Simulation summary

compound & space group & case & method & remark & result & experimental value \\
\hline
FeGa2Te4 & P-42m & - & SevenNet-0 (machine-learned potential) & not the ground state; without LO-TO splitting & maximum zone-center phonon frequency (no LO-TO splitting) 214 cm-1 & - \\
In2N7Sc5 & C2/m, no. 12 & (010) plane strained biaxially by -1.6% & GGA-PBEsol & - & ΔE vs. the undeformed cell 8.762 meV per atom; mean biaxial stress (tension positive) -7.567 GPa & - \\
Ba3ZrTi2O9 & P4mm & -3.6% biaxial strain in the (001) plane & CHGNet 0.3.0 (machine-learned potential) & - & average volume per atom 14.4 A^3/atom & - \\
AuBiCuSn & Pmm2, no. 25 & - & WC & - & electronic density of states near the Fermi level (within about 0.2 eV) 0.413 states/eV per atom & - \\
Cd4SSe2Te & Pmm2 & -1% uniaxial strain along [010] & PET-OMAD-S (machine-learned potential) & - & average volume per atom 28.6 A^3/atom & - \\
FeB-type titanium monosilicide & - & +3% (100) biaxial strain, out-of-plane dimension fixed & GGA-PBEsol & - & electronic density of states near the Fermi level (within about 0.2 eV) 0.329 states/eV per atom; ΔE vs. the undeformed cell 28.20 meV per atom; mean biaxial stress (tension positive) 10.02 GPa & - \\
LiTaO3 & R-3c & +1% uniaxial strain along [0001] & CHGNet 0.3.0 (machine-learned potential) & - & average volume per atom 11.0 A^3/atom & unstrained LiTaO3 (R3c): volume 10.57 Å³/atom (293 K, diffraction) \\
Bi2Rh & P21/c, no. 14 & (001) plane strained biaxially by -3% & GGA-PBEsol & - & calculated E_gap 0.00 eV & unstrained Bi2Rh (phase not stated): band gap 0 eV (a metal, no gap) \\
C3Hf2NZr2 & R-3m, no. 166 & - & GGA-PBEsol & - & unit cell dimension a 3.265 angstrom; lattice constant c 31.95 angstrom; volumetric mass density 9.956 g/cm³; mean distance to the closest neighbouring atom 2.279 angstrom; minimum first-shell coordination distance d_min of C 2.247 angstrom; distance from C to its farthest first-shell neighbor 2.362 angstrom & - \\
Mg3O4Zn & Pm-3m, no. 221 & external pressure of 15 GPa & PBE+D4 & - & average volume per atom 9.0 A^3/atom & - \\
AlGaIn2S6 & P-6m2, no. 187 & - & GW (G0W0@PBE) & - & calculated minimum direct band gap 1.278 eV & - \\
LiZnP & F-43m & +2.25% uniaxial strain along [110], other dimensions held & GGA-PBEsol & - & calculated minimum direct band gap 1.467 eV & - \\
O4SiSn & Pnc2, no. 30 & - & rigid-ion Morse (force field) & doubtful: it relaxed to a cell whose proportions differ from the given one's by over 8% & average volume per atom 10.5 A^3/atom & - \\
B20 manganese silicide & P213, no. 198 & (001) plane strained biaxially by -0.75% & PET-OMat-S (machine-learned potential) & - & ΔE vs. the undeformed cell 1.503 meV per atom; mean biaxial stress (tension positive) -2.778 GPa & - \\
CuGa5Se8 & P-42m, no. 111 & under uniaxial strain of -2.4% in the [110] direction & LDA & - & average volume per atom 22.4 A^3/atom & - \\
Ba4CoFe8O17 & C2, no. 5 & - & PBE+U & - & unit cell dimension a 10.90 angstrom; unit cell dimension b 6.282 angstrom; lattice constant c 12.18 angstrom; interaxial angle β in the conventional cell 98.00 ° & - \\
IrNiRu & P3m1, no. 156 & - & PET-OMat-S (machine-learned potential) & - & bulk modulus B 264 GPa & - \\
AlB3P4 & P-43m, no. 215 & under uniaxial strain of +1% in the [111] direction & GGA-PBE & - & average volume per atom 14.1 A^3/atom & - \\
Hf2MoN4Nb & P3m1, no. 156 & (0001) plane strained biaxially by -0.8% & GGA-PBE & - & unit cell dimension a 2.982 angstrom; lattice constant c 11.59 angstrom; volumetric mass density 11.20 g/cm³; mean distance to the closest neighbouring atom 2.243 angstrom; minimum first-shell coordination distance d_min of Hf 2.261 angstrom; distance from Hf to its farthest first-shell neighbor 2.271 angstrom & - \\
Ag & Im-3m & - & GGA-PBE & - & average volume per atom 18.0 A^3/atom & Ag (Fm-3m): volume 16.87 Å³/atom (diffraction) \\
ScAlO3 & I4/mcm & at 12 GPa & rigid-ion Morse (force field) & - & average volume per atom 9.3 A^3/atom & ScAlO3 (Pnma) at ambient pressure: volume 9.30 Å³/atom (293 K, diffraction) \\
PbZnSeTe & R3m & - & PET-OMat-S (machine-learned potential) & - & C11 7.96 GPa; C12 62.30 GPa; C13 0.77 GPa; C33 18.28 GPa; C44 -40.41 GPa & - \\
Cd2SeTe & P3m1, no. 156 & - & Stillinger-Weber (force field) & - & average volume per atom 30.7 A^3/atom & - \\
Cu3Ti-type Cu3Sn & - & - & GGA-PBEsol & - & enthalpy of formation -0.03 eV/atom & formation enthalpy -32.8 kJ/mol, or -0.085 eV/atom (orthorhombic Cu3Ti type) \\